Within r2SCAN+SOC, Ti3NbSiC2 in Cmcm is found to have a formation energy of -0.9 eV/atom.
tetragonal BiNOZn in P4/nmm (at 12 GPa) was studied in hybrid DFT (HSE06), where its theoretical smallest direct gap equals 1.641 eV and its median energy of the optical transitions equals 5.538 eV.
Experimentally, BiCu (orthorhombic, Co2InTb type, Pmma) has a = 5.189, b = 4.231, c = 7.867 Å (100 K, Pmma setting, synchrotron powder XRD, on the paper's own axes). Within r2SCAN+D3(BJ), orthorhombic BiCu in Pmma (+1% biaxial strain in the (001) plane) is found to have a lattice constant a of 5.164 Å, a lattice constant b of 4.249 Å, a lattice constant c of 7.906 Å, a density of 10.44 g/cm³, a mean distance to the nearest neighbour of 2.649 Å and a shortest distance from Cu to its first shell of neighbours of 2.566 Å.
trigonal Ge$_2$Si$_3$Sn$_3$ in P3m1 (at 1 GPa) was studied in DFT (r2SCAN), where its change in volume equals -1.565 %.
Within HSE06@PBE, trigonal Cd$_5$S$_3$Se$_3$Zn in P3m1 (-0.75% biaxial strain in the (10-10) plane) is found to have a theoretical band gap of 1.5 eV.
Within MACE-MPA-0 (machine-learned potential), tetragonal CoFe$_4$Ni$_3$ in P4mm is found to have a formation energy of 0.0 eV/atom.
orthorhombic HfRh$_3$Zr$_2$ in Immm was studied in DFT (LDA), where its theoretical band gap equals 0.0 eV.
Measurements on unstrained Ba3O9Y4 (R3) find a = 6.11, c = 25.187 Å (293 K, X-ray and neutron powder diffraction). Within DFT-PBEsol, rhombohedral Ba$_3$O$_9$Y$_4$ in R3 (-1% biaxial strain in the (10-10) plane) is found to have a lattice constant c of 25.03 Å, a density of 5.743 g/cm³, a mean distance to the nearest neighbour of 2.282 Å, a shortest distance from O to its first shell of neighbours of 2.182 Å, a longest distance from O to its first shell of neighbours of 2.416 Å and a strain normal to the (10-10) plane of 0.806 %.
monoclinic Ni$_7$Ta in C2/m (spins ferromagnetic) was studied in DFT (r2SCAN), where its lattice constant a equals 8.006 Å, its lattice constant b equals 3.535 Å, its lattice constant c equals 7.125 Å, its density equals 10.88 g/cm³, its mean distance to the nearest neighbour equals 2.466 Å and its β of the conventional cell equals 116.3 °.
Within DFT (r2SCAN), monoclinic As$_2$BiP$_3$Y$_6$ in C2/m is found to have a formation energy of -1.7 eV/atom.
Within DFT (r2SCAN), orthorhombic B$_4$Mo in Immm is found to have a volume of 8 Å³/atom.
Within optPBE-vdW, rhombohedral S$_9$Sb$_8$ in R$\bar{3}$m (-0.8% uniaxial strain along [1-100]) is found to have an energy relative to the unstrained cell of 0.334 meV/atom and a uniaxial stress, positive in tension of -0.496 GPa.
trigonal AgAl$_3$Cu$_2$ in P$\bar{3}$m1 was studied in EAM (force field), where its volume equals 15 Å³/atom.
trigonal Fe$_2$Pt$_7$ in P$\bar{3}$1m was studied in DFT-PBEsol, where its lattice constant a equals 4.745 Å, its lattice constant c equals 6.658 Å, its density equals 18.89 g/cm³, its mean distance to the nearest neighbour equals 2.664 Å, its shortest distance from Fe to its first shell of neighbours equals 2.661 Å and its longest distance from Fe to its first shell of neighbours equals 2.740 Å.
TiV2N in P4/nmm was studied in OFR2, where its formation energy equals -1.0 eV/atom.
In the lab, unstrained Ga4Mn (cubic PtHg4 type, Im-3m) shows an ordered moment of 0.8 μB (for Mn, 1.5 K, neutron powder diffraction). cubic Ga$_4$Mn in Im$\bar{3}$m (+4.5% shear strain between [110] and [001]) was studied in rVV10 (remark: not the ground state), where its density of states within about 0.2 eV of the Fermi level equals 0.421 states/eV per atom, its spin polarisation near the Fermi level equals 49.92 %, its largest spin moment on one atom equals 0.676 μB, its energy relative to the unstrained cell equals 7.022 meV/atom and its shear stress equals 2.818 GPa.